* NbNiF8 (R3, #146): r2SCAN+U+rVV10 (remark: the magnetic order is undecided) maximum local magnetic moment 1.97 Bohr magnetons, μ_0M 0.16 T, Fermi-level spin polarization magnitude 100 %, energetic preference for ferromagnetism over the lowest-lying alternative ordering 0.0 meV per magnetic atom
* In3CuSi2 (Cmcm, #63): DFT-r2SCAN heat of formation 0.02 eV per atom
* B6As (R-3m, #166): diffusion Monte Carlo on cohesion (with LDA's fixed nodes) DMC atomization energy per atom 5.80 eV per atom
* Mg3SbN (P63/mmc): DFT-HSE06 computed band gap 1.66 eV [lab value: Mg3SbN (Pm-3m): smallest direct gap = 1.3 eV (film, 295 K, optical absorption onset)]